Na4Ag4SeSTe2 (space group I4mm) (+2.4% biaxial strain in the (001) plane) was studied in r2SCAN, where its cell volume per atom equals 23.7 Å³/atom.
Within PBEsol, CLi4O6Ti (space group C2, monoclinic) is found to have a cell volume per atom of 9.9 Å³/atom.
Within r2SCAN, Ge2N8SiSn3 (space group Pm, monoclinic) (+0.75% (100) biaxial strain) is found to have a cell volume per atom of 14.2 Å³/atom.
2H-SSeW (space group P6_3mc, hexagonal) (+1% (0001) biaxial strain) was studied in optB88-vdW, where its cell volume per atom equals 20.0 Å³/atom.
Within GFN1-xTB (tight binding), Co3RuSi8 (space group C2/m, monoclinic) is found to have a cell volume per atom of 14.4 Å³/atom.
Within SevenNet-l3i5 (machine-learned potential), Co2NiRuSi8 (space group P4/mmm, tetragonal) (under 8 GPa pressure) is found to have a cell volume per atom of 12.9 Å³/atom.
Co3PdSi4 (space group R3) was studied in r2SCAN+rVV10, where its cell volume per atom equals 11.3 Å³/atom.
Within SevenNet-0 (machine-learned potential), FeHfO6Sr2 (space group Fm-3m, cubic) is found to have a cell volume per atom of 13.0 Å³/atom.
Within PBEsol, GeMo (space group P2_13, cubic) (-1% (001) biaxial strain) is found to have a cell volume per atom of 14.9 Å³/atom.
BiNbSe4 (space group P-4m2, tetragonal) was studied in MACE-MPA-0 (machine-learned potential) (remark: doubtful), where its cell volume per atom equals 24.7 Å³/atom.
AlAsInP (space group Pmm2, orthorhombic) was studied in r2SCAN, where its cell volume per atom equals 24.1 Å³/atom.
Within PBEsol, Ge5Na (space group P-42_1m, tetragonal) is found to have a cell volume per atom of 20.4 Å³/atom.
Within PBEsol, CFe2NTi4 (space group P-3m1, trigonal) is found to have a cell volume per atom of 11.5 Å³/atom.
ScIn3N4 (space group Pm-3m) was studied in PBEsol, where its cell volume per atom equals 12.2 Å³/atom.
Within LDA, CrB-type BNi (+0.75% strain applied along the [001] axis) is found to have a cell volume per atom of 7.7 Å³/atom. Measurements on unstrained BNi (Cmcm) find a volume of 8.02 Å³/atom (diffraction).
Fe2Mn3Ni5 (space group P4/mmm, tetragonal) was studied in PBE, where its cell volume per atom equals 12.1 Å³/atom.
ordered GaP0.4As0.6 (space group I-4m2, tetragonal) (-0.8% (001) biaxial strain) was studied in PBE, where its cell volume per atom equals 22.5 Å³/atom.
Within PBEsol, ordered Hf0.5Zr0.5 (space group P-6m2, hexagonal) (-1.5% (0001) biaxial strain) is found to have a cell volume per atom of 21.6 Å³/atom.
osbornite (NTi) was studied in PBE, where its cell volume per atom equals 9.6 Å³/atom. In experiments on NTi (Fm-3m), the volume is 9.51 Å³/atom (diffraction).
Within LAK, AsLa (space group P6_3/mmc, hexagonal) (initial structure: wurtzite) is found to have a cell volume per atom of 37.3 Å³/atom. In the lab, AsLa (Fm-3m) shows a volume of 29.09 Å³/atom (diffraction).
Within r2SCAN+rVV10, graphite (C) (space group P6_3/mmc, hexagonal) is found to have a cell volume per atom of 8.7 Å³/atom. When it is measured, the volume is 8.82 Å³/atom (diffraction).
AgMo3 (space group P2/m, monoclinic) (+1.5% strain applied along the [100] axis) was studied in PET-MAD-S 1.6 (machine-learned potential), where its cell volume per atom equals 16.1 Å³/atom.
Al8Mn4Zr (space group I4/mmm, tetragonal) (under 2 GPa pressure) was studied in PBEsol, where its cell volume per atom equals 13.7 Å³/atom.
AlAs3GaIn (space group Imm2, orthorhombic) was studied in LDA, where its cell volume per atom equals 24.3 Å³/atom.
S2TeZn3 (space group P3m1, trigonal) was studied in PBEsol, where its cell volume per atom equals 21.9 Å³/atom.
Co2Si2TiV (space group Pmn2_1, orthorhombic) (-0.75% (001) biaxial strain) was studied in PET-MAD-S 1.6 (machine-learned potential), where its cell volume per atom equals 12.1 Å³/atom.
LiAg3O2 (space group Ibam) was studied in SevenNet-l3i5+D3(BJ) (machine-learned potential), where its cell volume per atom equals 14.0 Å³/atom. In experiments on it, the volume is 14.10 Å³/atom (diffraction).
Within LDA, CdGe4O10Zn (space group Amm2, orthorhombic) (-1.6% (001) biaxial strain) (remark: doubtful: it relaxed to a cell whose proportions differ from the given one's by over 8%) is found to have a cell volume per atom of 10.8 Å³/atom.
Within PET-MAD-S 1.6 (machine-learned potential), Pt2NiCuAl5 (space group P3m1) (at 4.5 GPa) is found to have a cell volume per atom of 15.8 Å³/atom.
Within PBE+D3(BJ), GaNaSeTe (space group P3m1, trigonal) is found to have a cell volume per atom of 29.1 Å³/atom.
Within LDA, BiO6Sr2Ta (space group Pmm2, orthorhombic) (under 4 GPa pressure) is found to have a cell volume per atom of 15.3 Å³/atom.
Cd2O6TiZr (space group R3, rhombohedral) was studied in SevenNet-0 (machine-learned potential), where its cell volume per atom equals 13.0 Å³/atom.